Calculated properties

HInO<sub>2</sub> (Pmn2<sub>1</sub>)
functional: r2SCAN meta-GGA
mean atomic volume: 10.0 Å^3/atom
experiment: volume 9.80 Å³/atom (diffraction)

ZrCuSi<sub>2</sub> (P4/nmm)
functional: DFT (PBEsol)
mean atomic volume: 15.1 Å^3/atom

SnPb<sub>3</sub>Se<sub>4</sub> (Pm-3m)
functional: DFT (PBEsol)
mean atomic volume: 27.8 Å^3/atom

HgZnSe2 (P3m1)
functional: DFT (PBEsol)
mean atomic volume: 25.6 Å^3/atom